PBEsol predicts that In2O3 (space group Pbcn) (+1.5% biaxial strain in the (001) plane) has a strain energy of 4.816 meV per atom and an average in-plane stress (tensile positive) of 4.104 GPa.

AM05 gives the tungsten titanium carbide WTi3C4 (space group P-6m2) a density of electronic states g(E) within roughly 0.2 eV on either side of the Fermi level of 0.916 states/eV per atom.

PBEsol+D3(BJ) gives the potassium sodium thallium bromide KNa2TlBr4 (space group P2/m) (remark: doubtful: it includes the strain energy of another functional's geometry) an E_form of -1.61 eV per atom.

In the lab, AuMnSb (F-43m) shows a volume of 21.58 Å³/atom (diffraction). MACE-MPA-0 (machine-learned potential) predicts that AuMnSb (space group P4/nmm) (remark: not the ground state) has a mean atomic volume of 22.5 Å^3/atom.

HSE06 predicts that intermetallic Mn3Sn (space group Pm-3m) (remark: not the ground state) has a total magnetic moment per atom of 3.28 Bohr magnetons per atom.

PBEsol predicts that KIrTe2 (space group P-3m1) has a lowest zone-center optical phonon frequency (negative if imaginary) of 89.68 cm^-1.

PET-OMat-S (machine-learned potential) gives the lanthanum yttrium aluminum carbide La3Y3Al2C2 (space group Fmmm) (remark: doubtful: the cell and its end members may not have kept one structure) an enthalpy of mixing ΔH_mix from the Pm-3m end members Y3AlC and La3AlC of 35.57 meV per atom.

r2SCAN gives LaLu3Se4F4 (space group Imm2) an E_form of -3.08 eV per atom.

PBEsol predicts that K3RbMg4Bi4 (space group I4mm) (remark: doubtful) has a directional harmonic mean hole mass ⟨1/mh*⟩⁻¹ of 0.433 m₀.

When InTaO4 (P2/c) is measured, the volume is 11.98 Å³/atom (diffraction). HSE06 predicts that InTaO4 (space group C2/m) has a mean atomic volume of 14.2 Å^3/atom.

PBEsol gives the scandium yttrium gallium nitride Sc2YGaN4 (space group C2/m) an E_form of -1.43 eV per atom.

PBE0 gives AlInWO6 (space group P312) (+1% biaxial strain in the (10-10) plane) a theoretical minimum direct band gap of 4.629 eV.

r2SCAN gives PbSi7C2Ge6 (space group Imm2) ([001] axis strained uniaxially by -0.8%) a lowest zone-center optical phonon frequency (negative if imaginary) of 32.14 cm^-1.

PBEsol0 predicts that alpha-Ge3N4 (+2.4% uniaxial deformation along [11-20], cell otherwise fixed) has a theoretical minimum direct band gap of 4.221 eV.

HSEsol predicts that the titanium hydride Ti2H (space group C2/m) has a density of electronic states g(E) within roughly 0.2 eV on either side of the Fermi level of 0.719 states/eV per atom and a mean magnitude of the group velocity on the Fermi surface of 4.820 10⁵ m/s.

HSE06 gives intermetallic NiCu2In (space group P4/mmm) (remark: doubtful: it includes the strain energy of another functional's geometry) an E_form of -0.06 eV per atom.

PBEsol gives VMo4 (space group R-3m) a lowest zone-center optical phonon frequency (negative if imaginary) of 211.5 cm^-1.

PBEsol gives the scandium ruthenium cobalt carbide ScRuCo2C (space group P4/mmm) a density of electronic states g(E) within roughly 0.2 eV on either side of the Fermi level of 0.425 states/eV per atom, a spin polarisation of the electronic states near the Fermi level of -34.29 %, a shear modulus (VRH average) of 126.3 GPa, a Hill Young's modulus EH of 322.1 GPa, a c11 of 420.6 GPa and a c12 of 144.7 GPa.

HSE06 predicts that AgGaSi5 (space group P4/mmm) has an E_form of 0.56 eV per atom.

mBJ gives In3PAs2 (space group Imm2) a directional harmonic mean hole mass ⟨1/mh*⟩⁻¹ of 0.167 m₀.

rMS-RPBEl gives InGa3BSb5 (space group R3m) a mean atomic volume of 28.3 Å^3/atom.

CAM-B3LYP gives the sodium barium strontium arsenide Na4BaSr3As4 (space group P-43m) a mean atomic volume of 32.0 Å^3/atom.

r2SCAN predicts that Pb2CGe (space group P6_3mc) has a density of electronic states g(E) within roughly 0.2 eV on either side of the Fermi level of 0.282 states/eV per atom.

TPSS predicts that CsCl-type CdO (remark: doubtful: it includes the strain energy of another functional's geometry) has an E − EWZ of 286.0 meV per atom.